DFT results

Compound & Symmetry & Case & expt. & Method & Remark & Result \\
\hline
Ni2GaGeO6 & R3, No. 146 & iron-on-gallium substitution (Fe_Ga), 1 in 4 & - & r²SCAN & - & lattice constant a 4.937 Å; lattice constant c 13.38 Å; mean distance from the doped site to its 6 nearest neighbours 2.035 Å; change in volume per atom 0.395 % \\
CaLaAgSi3 & Fmmm, No. 69 & gallium-on-silicon substitution (Ga_Si) (site 1 of 2), 1 in 12 & - & PBEsol & - & density of states within about 0.4 eV of the Fermi level 0.358 states/eV per atom \\
CsCd4P3 & P4/mmm & Ge substituting for P (4-fold site), 1 in 12 & - & HSE12s & doubtful: the cells may be in different spin or electronic states, so their differences needn't come from the stated change & calculated widest gap near the Fermi level 0.845 eV \\
Fe2AgS3 & Cmce, No. 64 & zinc-on-silver substitution (Zn_Ag), 1 in 4 & - & r²SCAN & - & lattice constant a 10.62 Å; lattice constant b 6.281 Å; lattice constant c 12.72 Å; mean distance from the doped site to its 4 nearest neighbours 2.364 Å; change in volume per atom -1.782 % \\
BaOsFeO6 & P312, No. 149 & (11-20) surface, 7.6 Å film & - & HSE12 & - & largest spin moment on one atom 4.105 μB \\
Lu2Si2O7 & C2/m & Hf substituting for Lu, 1 in 6 & - & MS0 & - & net spin moment of the cell 1 μB \\
Ti2W2C3 & C2/m & (001) surface, 10.3 Å film & - & HISS & - & density of states within about 0.2 eV of the Fermi level 0.268 states/eV per atom \\
NpSi3 & P4/mmm, No. 123 & titanium-on-neptunium substitution (Ti_Np), 1 in 8 & - & PBEsol & - & density of states within about 0.4 eV of the Fermi level 1.087 states/eV per atom; spin polarisation near the Fermi level 9.21 %; net spin moment of the cell 2.869 μB; largest spin moment on one atom 2.367 μB \\
PuCu2Si2 & I4/mmm & (100) surface, 3.9 Å film & - & LDA & not the ground state; doubtful: it includes the strain energy of another functional's geometry & surface energy 1.9 J/m2 \\
Cs2BaI4 & C2/m, No. 12 & neutral cesium monovacancy (V_Cs), 28-atom cell, from the pure elements & - & r²SCAN & - & defect formation energy 4.6 eV \\
HgZn2S3 & P21, No. 4 & (110) surface, 3.8 Å film & - & LDA & - & electron affinity 3.8 eV \\
Pt4S3Se5 & Cm & sheet, 2 layers & - & mTASK & doubtful & electron affinity 3.7 eV \\
CrB-type TaB & - & (100) surface, 9.8 Å film & - & LDA & doubtful: it includes the strain energy of another functional's geometry & surface energy 4.6 J/m2 \\
PuOsB4 & Cmmm, No. 65 & - & - & r²SCAN & not the ground state & density of states within about 0.4 eV of the Fermi level 0.394 states/eV per atom; spin polarisation near the Fermi level 54.70 %; largest spin moment on one atom 4.333 μB \\
La9InAl2 & P4/mmm & Y substituting for La (site 3 of 4), 1 in 18 & - & MACE-MPA-0 (machine-learned potential) & - & substitution energy 0.1 eV \\
Hf2AlC MAX phase & P63/mmc, No. 194 & (10-10) surface, 11.2 Å film & - & PBEsol & - & calculated band gap 0.0 eV \\
Ta2WMo2Si3 & C2/c, No. 15 & lead-on-tantalum substitution (Pb_Ta), 1 in 8 & - & PBEsol & doubtful: the cell isn't fully relaxed & substitution energy 4.6 eV \\
CaVCrB6 & Imm2, No. 44 & - & - & OFR2 & - & density of states within about 0.4 eV of the Fermi level 0.383 states/eV per atom; energy of mixing from CaCr2B6 and CaV2B6 in the Immm structure 2.877 meV/atom \\
Hf2NiSi2 & P4/mbm, No. 127 & neutral nickel monovacancy (V_Ni), 30-atom cell, from the pure elements & - & SevenNet-0 (machine-learned potential) & - & defect formation energy 2.4 eV \\
tetragonal U3Si & - & - & volume 19.77 Å³/atom (diffraction) & PET-OMat-S (machine-learned potential) & - & volume 19 Å³/atom \\
Pt4Cu3Al3 & P3m1, No. 156 & neutral platinum monovacancy (V_Pt) (next to 4 Al and 4 Cu), 30-atom cell & - & r²SCAN & - & density of states within about 0.4 eV of the Fermi level 0.349 states/eV per atom \\
In4P2AsSb & Cm, No. 8 & selenium-on-arsenic substitution (Se_As) (site 2 of 2), 1 in 6 & - & r²SCAN & doubtful & substitution energy 0.0 eV \\
Ta2Ge & I4/mcm, No. 140 & (101) surface, 4.0 Å film & bulk Ta2Ge (phase not stated): band gap 0 eV (a metal, no gap) & HSE06 & - & calculated band gap 0.0 eV \\
SrMg5 & P4/mmm, No. 123 & zirconium-on-strontium substitution (Zr_Sr), 1 in 9 & - & r²SCAN & doubtful & density of states within about 0.4 eV of the Fermi level 0.443 states/eV per atom \\